Simulation summary

MgSc2GeO6 (space group P21/c), (010) surface, 5.3 Å film | DFT-r2SCAN | electron affinity 2.6 eV
rutile MgF2 (space group P42/mnm), (100) surface, 11.7 Å film | HSE06@PBE | calculated minimum direct energy gap 8.731 eV; vs experimental value: bulk MgF2 (P42/mnm): band gap = 12.4 eV (reflectance)
stishovite (SiO2) (space group P42/mnm), Ag substituting for Si, 1 in 8 | DFT-PBE | energy of substitution 10.3 eV
WMoO₆ (space group Pm, #6), isolated sheet, 2 layers thick | HSE06@PBE | calculated minimum direct energy gap 3.198 eV
ZrMoW₂Te₈ (space group Pm, #6) | PET-OMat-S (machine-learned potential) (remark: doubtful: it includes the strain energy of another functional's geometry) | enthalpy of formation -0.2 eV/atom
Zn₃CdSe₂S₂ (space group Pm, #6) | Stillinger-Weber (force field) | bulk modulus B_0 71 GPa
RbAuI3 (space group C2/m), (100) surface, 11.7 Å film | HSE06@PBE | electron affinity 4.4 eV
HfZrTi₂O₈ (space group Pmmm, #47) | DFT-PBEsol | enthalpy of formation -3.3 eV/atom
zinc-blende GaP (space group F-43m) | PBE+D3 (remark: doubtful: it includes the strain energy of another functional's geometry) | enthalpy of formation -0.4 eV/atom; vs experimental value: formation enthalpy = -102 kJ/mol (cubic)
Zn₅SSe₂Te₂ (space group Cm, #8), neutral Se-on-Te antisite defect (site 1 of 2), 30 atoms/cell | DFT-PBEsol | mean radial shift ⟨Δr⟩ of the defect's first neighbours (negative if inward) -0.133 angstrom | maximum atomic displacement in the host lattice 0.162 angstrom
In₄AsPSb₂ (space group Pm, #6) | PET-OMAD-S (machine-learned potential) | formation energy referenced to the P3m1 phases of In₂PSb and In₂AsSb -0.390 meV per atom
Si₂GeSn (space group P-4m2, #115), neutral Si-on-Sn antisite defect, 32 atoms per supercell, pure elements as reference | SevenNet-l3i5 (machine-learned potential) | E_f -0.3 eV
CrO₃ (space group Ama2, #40), N at the O position (site 2 of 3), 1 in every 24 substituted | PBE+D3(BJ) | energy of substitution 4.2 eV
Al2PAs (space group R-3m), (11-20) surface, 9.1 Å film | MACE-MPA-0 (machine-learned potential) | surface energy γ 0.7 J/m2
Na₃CuO₂ (space group Ibam, #72), neutral Cu vacancy, 24 atoms per supercell, pure elements as reference | DFT-PBEsol | E_f 1.5 eV
WCr2P3 (space group P-6m2), (11-20) surface, 6.2 Å film | DFT-PBE (remark: doubtful: it includes the strain energy of another functional's geometry) | surface energy γ 2.4 J/m2
GaAl3P3As (space group R3m), neutral P vacancy (next to 1 Al and 3 Ga), 32-atom cell, from the pure elements | DFT-PBE (remark: doubtful: it includes the strain energy of another functional's geometry) | E_f 2.9 eV
CuPt-ordered GaAlAs₂ (11-20), film 8.1 angstroms in thickness | DFT-PBE | electron affinity 4.1 eV
W₂S₃Se (space group Pm, #6), isolated sheet, 2 layers thick | PBE+D3(BJ) (remark: doubtful) | electron affinity 3.5 eV
TiIrSi₂ (001) (space group P2₁/m, #11), film 12.0 angstroms in thickness | DFT-PBEsol | vacuum work function 4.9 eV
Sn₂GeSiO₈ (space group Cmm2, #35), Bi at the Sn position (site 1 of 2), 1 in every 8 substituted | DFT-PBE | lattice parameter a 6.534 angstrom | cell length b 6.521 angstrom | c-axis length 6.104 angstrom | doped-site bond distance d_avg, averaged over the 6 nearest neighbours 2.181 angstrom | relative change in mean atomic volume 1.801 %
RuPdSi₄ (space group R-3m, #166), neutral Si vacancy (4-fold site), 24 atoms/cell | DFT-r2SCAN | mean radial shift ⟨Δr⟩ of the defect's first neighbours (negative if inward) 0.013 angstrom | maximum atomic displacement in the host lattice 0.515 angstrom
Bi₄Se₃S₂Te (space group Cm, #8) | DFT-PBE (remark: doubtful: it includes the strain energy of another functional's geometry) | enthalpy of formation -0.3 eV/atom
stranskiite (CuZn₂As₂O₈), (001) facet, film 12.6 angstroms in thickness | DFT-PBEsol | electron affinity 6.4 eV
GeSi5N8 (space group Pm), C substituting for N (site 7 of 8), 12.5% C | DFT-PBE | total spin moment m_s of the cell 1 Bohr magnetons | largest local spin magnetic moment μ_spin 0.758 Bohr magnetons
TiSb₂ (101) (space group I4/mcm, #140), film 4.3 angstroms in thickness | DFT (LDA) | vacuum work function 4.6 eV
ZrSnS₄ (space group Imma, #74), neutral Sn-on-S antisite defect (next to 2 Sn and 1 Zr), 24 atoms per supercell, pure elements as reference | DFT-PBE (remark: doubtful: it includes the strain energy of another functional's geometry) | E_f -0.3 eV
TaNbC2 (space group P-6m2), (11-20) surface, 5.6 Å film | DFT-PBE | vacuum work function 3.8 eV
S-phase MgCuAl₂ | BLYP | electronic density of states near the Fermi level (within about 0.2 eV) 0.270 states/eV per atom
SnSSe (space group P2/m), sheet, 2 layers | HSE06@PBE | electron affinity 5.1 eV
Fe2Ni2AuCu (space group Pm) | DFT-r2SCAN (remark: doubtful: it includes the strain energy of another functional's geometry) | enthalpy of formation 0.1 eV/atom
CdZn3O4 (space group Pm) | DFT-PBEsol | average distance between Zn and its 4 nearest neighbours 1.987 angstrom